rev-vdW-DF2 predicts that Ta4Ag [I4/m] has a computed band gap of 0.00 eV.
DFT (LDA) predicts that WSe₃ (tungsten triselenide) [No. 12] has a density of states within about 0.4 eV of the Fermi level of 0.552 states/eV per atom.
optPBE-vdW gives In₄NP₂Sb [No. 6] (remark: doubtful: it includes the strain energy of another functional's geometry) a formation energy of 0.05 eV/atom.
DFT-HSE06 gives Ta₂W₆NbCr [No. 38] a density of states within about 0.2 eV of the Fermi level of 0.390 states/eV per atom.
DFT-r2SCAN predicts that TaNbPd4 [Cmmm] (+2% biaxial strain in the (001) plane) has a density of states within about 0.2 eV of the Fermi level of 0.550 states/eV per atom, an energy relative to the unstrained cell of 15.55 meV/atom and a mean in-plane stress, positive in tension of 7.492 GPa.
HLE17 gives Ag₄TeF₂ [No. 139] an electron effective mass of 0.41 m_e.
mBJ gives ZnIn₂GeO₆ [No. 146] (-2.4% strain applied along the [0001] axis) a computed smallest direct gap of 3.591 eV.
HSE03 gives HfZrIr2Co2In2 [P-4m2] (-2.4% biaxial strain in the (001) plane) a density of states within about 0.2 eV of the Fermi level of 0.275 states/eV per atom, a spin polarisation near the Fermi level of 79.83 % and a largest spin moment on one atom of 1.616 μB.
DFT-PBEsol predicts that RbErS₂ [No. 194] (in the CsErS₂ lattice) has a magnetic moment of 0.75 μB/atom.
DFT-PBEsol predicts that BaSrS₂O₈ [No. 164] has a bulk modulus of 53 GPa.
DFT-r2SCAN gives Y₃ScGeBiTe₂ [No. 6] a formation energy of -1.33 eV/atom.
DFT-PBEsol gives Ag₂ZnSiO₄ [No. 7] ((001) biaxial strain, ε = +1.6%) (remark: doubtful) a hole mass (harmonic mean over directions) of 4.060 m_e.
MACE-MPA-0 (machine-learned potential) gives TaPd₆Ni₂ [No. 12] (remark: without LO-TO splitting) a highest zone-center phonon of 203 cm-1.
MS2 predicts that Sr2HfH8 [C2/m] has a density of states within about 0.4 eV of the Fermi level of 0.097 states/eV per atom.
v2-sregTM predicts that Y2CrPt3Si4 [P-4m2] has a density of states within about 0.2 eV of the Fermi level of 0.387 states/eV per atom, a spin polarisation near the Fermi level of -3.39 % and a largest spin moment on one atom of 2.542 μB.
DFT-PBEsol predicts that CuMo₇ [No. 123] has a density of states within about 0.2 eV of the Fermi level of 0.851 states/eV per atom.
GW (G0W0@PBEsol) gives a sheet of Hf₂S₃Se a computed smallest direct gap of 2.270 eV.
DFT-r2SCAN predicts that MgMnMo₂O₈ [No. 3] ((010) biaxial strain, ε = -0.5%) has a magnetic moment of 0.42 μB/atom.
MS2 predicts that LaB₄C₄ [No. 187] ((0001) biaxial strain, ε = -1.2%) has a density of states within about 0.2 eV of the Fermi level of 0.404 states/eV per atom, an energy relative to the unstrained cell of 7.320 meV/atom and a mean in-plane stress, positive in tension of -7.042 GPa.
MACE-MPA-0 (machine-learned potential) predicts that Ru₁₁Si₅ [No. 221] (remark: doubtful: the cell is unstable against strain in DFT) has a longitudinal speed of sound in a polycrystal of 5.722 km/s, a transverse speed of sound in a polycrystal of 1.851 km/s and an elastic Debye temperature of 264.9 K.
DFT (LDA) predicts that theta-tantalum(III) nitride [No. 187] ((101̄0) biaxial strain, ε = -3.6%) has a volume of 9.9 Å³/atom. In experiments on unstrained TaN (P-6m2), the volume is 10.78 Å³/atom (diffraction).
DFT-HSE06 predicts that CaAu₄In₂ [No. 139] ((100) biaxial strain, ε = -2%) has a density of states within about 0.2 eV of the Fermi level of 0.264 states/eV per atom.
DFT-r2SCAN predicts that K₂H₄CoS₂O₁₀ [No. 2] (remark: doubtful) has a computed band gap of 1.76 eV.
DFT (LDA) gives NiAu [No. 166] (in the PdAu lattice) a magnetic moment of 0.24 μB/atom.